Crystal; Symmetry; Case; observed; Method; Theoretical lowest direct bandgap [eV]
NbS₂Cl₂; C2/m; 2D sheet, 1 layer; -; HSE06 hybrid DFT; 2.680
ordered Si₀.₅Sn₀.₅; Pmm2; (100) facet, 6.4 Å film, hydrogen-capped; -; HSE06 hybrid DFT; 2.032
low quartz (SiO₂); -; -; SiO2 (P42/mnm): optical gap 8.75 eV (single crystal, 290 K, optical absorption threshold); DFT-LDA; 6.043
SnPtS₄; P2/m; 2D sheet, 2 layers; -; DFT-LDA; 1.308
InGa2P3; Imm2; (010) surface, 5.9 Å film; -; HSE06@PBE; 1.533
B4 MgSe; -; (101̄0) facet, 18.3 Å film; bulk MgSe (zinc blende, F-43m): band gap 4.05 eV (300 K); r²SCAN+D3(BJ); 3.201
Bi₃SbSeTe₅; Pm; -; -; PBE+D3; 0.199
ordered Ge₀.₅Si₀.₅O₂; P2₁/c; (001) facet, 7.1 Å film; -; r2SCAN meta-GGA; 3.653